Calculated properties

| formula | space group | system | theory | remark | result | measured |
|---|---|---|---|---|---|---|
| Sr3Al3Si2SbO14 | P321 | (0001)-plane biaxial strain: +1.5%, cell clamped out of plane | HSE06+BSE | - | electron–hole binding energy of the lowest direct excitonic state 1.064 eV; spectral position of the lowest-energy bright exciton 4.809 eV; n at 589 nm including e–h interaction 1.788 | - |
| LuCl3 (lutetium(III) chloride) | P6_3/m | fixed NpCl3 cell | PBEsol | - | incompressibility 23 GPa | - |
| ordered Hf0.25Zr0.75Se3 | Cm | uniaxial strain ∥ [010]: -3% | HSE06+D3 | - | theoretical lowest direct band-gap energy E_dir 1.017 eV; ΔE vs. the undeformed cell 9.013 meV atom⁻¹; uniaxial tensile stress (negative in compression) -4.066 GPa | - |
| C12H6Te6 | C2/c | - | HSE06+D3(BJ) | - | volume per atom 16.9 Å^3/atom | - |
| Hf2ZrTiO8 | C2/m | - | HSE06 | - | theoretical energy gap 4.13 eV | - |
| GaSe2 | P1 | - | HSE06 | - | d_max from Se to its first coordination shell 2.497 Å | - |
| Zn4As | Pm-3m | - | PET-OMAD-S (machine-learned potential) | - | second-order elastic constant C11 101.4 GPa; second-order elastic constant C12 9.42 GPa; second-order elastic constant C44 -9.03 GPa | - |
| LaSmRh4Si4 | Cmmm | biaxially strained by -1% in the (010) plane | PBEsol+U | - | electronic density of states near the Fermi level (within about 0.2 eV) 0.437 states/eV per atom; spin polarization ratio near the Fermi energy 3.13 % | - |
| LaPdCuLi | R3m | shear strain of +2.4% between the [11-20] and [1-100] directions | r2SCAN | - | theoretical energy gap 0.00 eV | - |
| Y2ScZn6Al6 | Fmmm | uniaxial strain ∥ [001]: -2.4% | PET-OMat-S (machine-learned potential) | - | ΔE vs. the undeformed cell 4.251 meV atom⁻¹; uniaxial tensile stress (negative in compression) -3.189 GPa | - |
| FeTeSe | P2/m | - | HSE06 | - | theoretical lowest direct band-gap energy E_dir 0.699 eV | - |
| AuPbBi | F-43m | - | TM | doubtful: it includes the strain energy of another functional's geometry | formation energy per atom 0.00 eV atom⁻¹ | - |
| VCu6In | P4/mmm | - | r2SCAN | not the ground state | formation energy per atom 0.08 eV atom⁻¹ | - |
| MnCu4Sn | R3m | - | BEEF-vdW | - | electronic density of states near the Fermi level (within about 0.4 eV) 0.273 states/eV per atom; largest atomic spin magnetic moment 3.891 μB | MnCu4Sn (F-43m): ordered moment = 4.7 μB (for Mn, at 22 K, by neutron diffraction) |
| Na2H4InO4I | P4/nmm | - | GAM | doubtful | harmonic mean of the directional hole effective masses 1.557 mₑ | - |
| La2Ag3Al | Fmmm | shear strain of +2.25% between the [001] and [010] directions | PET-OMat-S (machine-learned potential) | - | ΔE vs. the undeformed cell 0.925 meV atom⁻¹; shear stress component 0.544 GPa | - |
| Sc2RuPt | Fm-3m | - | PBEsol | - | second-order elastic constant C44 70.16 GPa; Poisson's ratio (Voigt–Reuss–Hill average) 0.330; longitudinal sound speed in the polycrystalline material 4.992 km s⁻¹; transverse acoustic velocity v_T in polycrystalline form 2.514 km s⁻¹; θ_D from elastic constants 330.1 K | - |
| ordered ZnS0.25Se0.5Te0.25 | Pmm2 | - | PBEsol | - | θ_D from elastic constants 273.8 K | - |
| Ru2SiGe | P21 | - | SevenNet-0 (machine-learned potential) | - | volume per atom 14.1 Å^3/atom | - |
| ordered Ge0.5Si0.5O2 | I4_1md | biaxially strained by -3% in the (001) plane | r2SCAN0 | - | theoretical energy gap 7.02 eV | - |
| AgCu3Al3 | I4mm | - | BLYP | doubtful: it includes the strain energy of another functional's geometry | formation energy per atom -0.07 eV atom⁻¹ | - |
| BaTiSe3 | P63/mmc | -2% uniaxial strain along [0001] | PBEsol | doubtful | electronic density of states near the Fermi level (within about 0.2 eV) 0.396 states/eV per atom | - |
| TiMoN2 | Pmm2 | - | RPA@r2SCAN | - | formation energy per atom -1.09 eV atom⁻¹ | - |
| Nb2ZrSe4Te2 | P-3m1 | - | LDA | - | electronic density of states near the Fermi level (within about 0.2 eV) 0.562 states/eV per atom | - |
| BaAl2ZrO6 | P4/mmm | - | r2SCAN | - | electron effective mass m* 0.65 mₑ | - |
| ZnSnBi2 | Pmmn | - | r2SCAN | - | electronic density of states near the Fermi level (within about 0.2 eV) 0.451 states/eV per atom | - |
| Gd2Au2In | P4/mbm | - | HSEsol | - | volume per atom 23.5 Å^3/atom | - |
| BiSbTe | Pnma | - | PET-MAD-S 1.6 (machine-learned potential) | - | incompressibility 22 GPa | - |
| BaIn4Sb2 | C2/m | - | PET-OMAD-S (machine-learned potential) | - | VRH shear modulus G 13.39 GPa; Young's modulus (Voigt–Reuss–Hill average) 35.76 GPa; Poisson's ratio (Voigt–Reuss–Hill average) 0.336; longitudinal sound speed in the polycrystalline material 2.851 km s⁻¹; transverse acoustic velocity v_T in polycrystalline form 1.418 km s⁻¹; θ_D from elastic constants 152.6 K | - |
| ZrTi2Pt3Si3 | P3m1 | +2% biaxial strain in the (0001) plane, other dimensions held | PBEsol | - | harmonic mean of the directional hole effective masses 0.653 mₑ; ΔE vs. the undeformed cell 16.40 meV atom⁻¹; average in-plane stress (tensile positive) 7.417 GPa | - |
| Cd2MgS3 | Cc | - | r2SCAN | - | incompressibility 61 GPa | - |
| ordered Ga0.5Al0.5Se | P-6m2 | biaxially strained by -3% in the (0001) plane | r2SCAN+rVV10 | doubtful | electron effective mass m* 0.61 mₑ | - |